Zn2Mo3O8 (P63mc): theory against experiment

Lattice constant c: calculated: RPBE 10.21 Å; HSEsol 9.863 Å; r2SCAN+D3 9.882 Å; BEEF-vdW 10.1 Å; LAK 10 Å; DFT-PBE 10.07 Å; DFT-PBEsol 9.915 Å; DFT (LDA) 9.77 Å; DFT-r2SCAN 9.933 Å; revPBE+D3 9.942 Å; MS2 9.918 Å; PBE0 9.967 Å; DFT-HSE06 9.973 Å; PBE+U 10.03 Å | experiment: 9.9 Å (single crystal, single-crystal X-ray diffraction); 9.903 Å (diffraction)
Band gap: calculated: HLE17, on the r2SCAN+U structure 1.81 eV; GW (G0W0 from r2SCAN) 2.90 eV; DFT-PBE 1.67 eV; DFT-r2SCAN 1.92 eV; DFT-PBEsol 1.67 eV; rev-vdW-DF2 1.66 eV; DFT (LDA) 1.66 eV; DFT-HSE06 2.93 eV; G0W0 from r2SCAN, on the r2SCAN+U structure 2.87 eV; r2SCAN with its own U and V, on the r2SCAN+U structure 3.24 eV; r2SCAN+rVV10 1.92 eV; r2SCAN with spin-orbit coupling, on the r2SCAN+U structure 1.91 eV; HSE06 with spin-orbit coupling, on the r2SCAN+U structure 2.91 eV; PBE0 3.76 eV | experiment: 1.75 eV (polar hexagonal A2Mo3O8 (kamiokite type), single crystal, optical transmittance); 1.9 eV
Volume: calculated: DFT (LDA) 10.58 Å³/atom; DFT-r2SCAN 10.98 Å³/atom; r2SCANh 10.89 Å³/atom; RPBE 11.63 Å³/atom; DFT-PBEsol 10.9 Å³/atom; r2SCAN+D3 10.88 Å³/atom; rVV10 11.45 Å³/atom; revTPSS 11.1 Å³/atom; BEEF-vdW 11.45 Å³/atom; DFT-PBE 11.32 Å³/atom; PBE0 10.94 Å³/atom; r2SCAN+D4 10.89 Å³/atom; DFT-HSE06 10.95 Å³/atom; PBE+D3 11.08 Å³/atom | experiment: 11.00 Å³/atom (18 K, diffraction); 11.06 Å³/atom (293 K, diffraction)
Lattice constant a: calculated: r2SCAN+U 5.773 Å; vdW-DF-cx 5.758 Å; PBE0 5.742 Å; DFT-PBEsol 5.744 Å; r2SCAN+D3 5.748 Å; DFT-PBE 5.809 Å; DFT-HSE06 5.741 Å; DFT-r2SCAN 5.764 Å; optB86b-vdW 5.779 Å; r2SCAN+D4 5.751 Å; r2SCAN+rVV10 5.749 Å; BLYP 5.881 Å; r2SCAN0 5.72 Å; DFT (LDA) 5.701 Å | experiment: 5.776 Å (synchrotron powder diffraction); 5.775 Å (hexagonal)
Direct gap: calculated: HSEsol 2.98 eV; DFT-PBEsol 1.71 eV; G0W0 from r2SCAN, plus r2SCAN's shift by spin-orbit coupling, on the r2SCAN+U structure 2.93 eV; revPBE+D3 1.71 eV; G0W0 from HSE06, on the r2SCAN+U structure 3.33 eV; DFT-HSE06 2.93 eV; DFT-PBE 1.70 eV; PBE0 3.76 eV; DFT (LDA) 1.70 eV; GW (G0W0 from r2SCAN) 2.93 eV; PBEsol-1/2, on the r2SCAN+U structure 1.88 eV; DD-r2SCANH with spin-orbit coupling, on the r2SCAN+U structure 3.15 eV; QSGW 3.51 eV; vdW-DF2 1.58 eV | experiment: 1.9 eV (smallest direct gap, single crystal, photoelectrochemical photocurrent spectrum)